Calculated properties

As3 P5 Zn4 (space group P1) by HSE06 -> density 4.165 g/cm^3, mean nearest-neighbour (NN) spacing 2.296 Å, cell parameter a 5.155 Å, b 5.236 Å, c 9.472 Å, average nearest-neighbor distance at the 4-coordinate Zn site 2.429 Å
Ge5 Si1 Sn6 (space group P3m1), -1.6% (0001) biaxial strain by PBEsol -> volume 28 Å3/atom
Mo1 Pd12 (space group Im-3) by rVV10 -> DOS within ~0.4 eV of EF 1.162 states/eV per atom
Fe1 Pt5 (space group P4/mmm) by PBEsol -> total magnetic moment per atom 0.6 μB/atom
Al4 In1 P1 Sb4 (space group I-4), at a pressure of 1 GPa by M05 -> calculated lowest direct band-gap energy E_dir 2.738 eV
ZnSnCl6 (space group R-3), +1.5% biaxial strain in the (0001) plane by HSE06 -> cell parameter a 6.321 Å, c 16.70 Å, density 3.421 g/cm^3, mean nearest-neighbour (NN) spacing 2.461 Å, shortest Sn–X distance (X in the first shell) 2.457 Å, d_max from Sn to its first coordination shell 2.457 Å
M-type LuTaO4 (space group C2/c) by HSE06 -> shortest O–X distance (X in the first shell) 1.861 Å, d_max from O to its first coordination shell 1.944 Å
Fe4PtPd (space group F-43m), -1% uniaxial strain along [001] by PBEsol -> DOS within ~0.2 eV of EF 0.734 states/eV per atom, near-EF spin polarization -5.98 %, maximum atom-resolved spin moment 2.255 Bohr magnetons, magneto-crystalline anisotropy energy per atom (positive values indicate an easy axis) -0.051 meV per atom, uniaxial magnetocrystalline anisotropy constant Ku (positive for easy axis) -0.664 MJ/m³, orbital part of the moment on the most strongly magnetic element 0.034 Bohr magnetons
MnAl4 (space group I4/m) by HSE06 -> total magnetic moment per atom 0.7 μB/atom
MoCu3 (space group Fm-3m) by vdW-DF2 -> DOS within ~0.2 eV of EF 0.808 states/eV per atom, average vF 2.531 10⁵ m/s
Fe13 Ge3 (space group Pm-3m) by r2SCAN -> DOS within ~0.4 eV of EF 0.637 states/eV per atom, near-EF spin polarization -44.73 %, maximum atom-resolved spin moment 2.882 Bohr magnetons
In1 Pd3 (space group Pm-3m), -0.8% [111] uniaxial strain by PBEsol -> volume 16 Å3/atom
Ba1 Cr1 Mo1 O6 (space group Cm), using the CaCrMoO6 cell parameters by PBEsol+DMFT -> largest lasting magnetic moment of any d shell in the paramagnetic regime 1.825 Bohr magnetons, instantaneous d-shell moment (maximum over sites) 2.257 Bohr magnetons
WRh2Al (space group P4/mmm), +2% biaxial strain in the (100) plane by HSE06 -> DOS within ~0.2 eV of EF 0.210 states/eV per atom, average vF 8.483 10⁵ m/s, strain energy 19.32 meV per atom, average of the two in-plane principal stresses (tension taken as positive) 10.97 GPa
S2 Ta1 (space group Fmm2), initial space group Cmm2 by r²SCAN+D3(BJ) -> volume 20 Å3/atom; vs expt.: S2 Ta1 (P63/mmc): volume 19.18 Å³/atom (diffraction)
C1 Cl6 Se1 Sr6 (space group P4/mmm), using the Sr6CTeCl6 cell parameters by SevenNet-0 (machine-learned potential) -> Voigt–Reuss–Hill shear modulus 16.91 GPa, Hill-averaged Young's modulus 42.83 GPa, single-crystal elastic constant C11 65.72 GPa, single-crystal elastic constant C12 10.29 GPa, single-crystal elastic constant C13 11.36 GPa, single-crystal elastic constant C33 78.88 GPa
As1 Au2 Sc1 Se4 (space group I-4) by HSE06 -> density 6.348 g/cm^3, mean nearest-neighbour (NN) spacing 2.591 Å, cell parameter a 6.000 Å, c 12.06 Å, average nearest-neighbor distance at the 4-coordinate Sc site 2.591 Å
C5H9NO3S (space group P1), at a pressure of 3 GPa by rVV10 -> calculated lowest direct band-gap energy E_dir 3.862 eV
Ge1 Sc1 Si1 (space group Cmcm) by SOGGA (remark: doubtful) -> DOS within ~0.2 eV of EF 0.378 states/eV per atom
Au1 Ni1 Sb4 (space group P4/mmm) by r2SCAN -> density 8.527 g/cm^3, mean nearest-neighbour (NN) spacing 2.813 Å, cell parameter a 4.625 Å, c 6.761 Å, average nearest-neighbor distance at the 9-coordinate Sb site 3.073 Å
Co1 Fe1 In1 Zr1 (space group F-43m) by r2SCAN -> min. optical phonon freq. at Γ (imag. as negative) 199.7 cm-1
Fe1 Mn1 Ni6 (space group P4/mmm) by MACE-MPA-0 (machine-learned potential) -> bulk modulus B 200 GPa
Co2 Mo1 Ti1 (space group I4/mmm), at a pressure of 10 GPa by r2SCAN -> volume 12 Å3/atom
F6 Na8 S1 (space group R-3) by PBEsol -> effective mass of electrons 0.48 m_0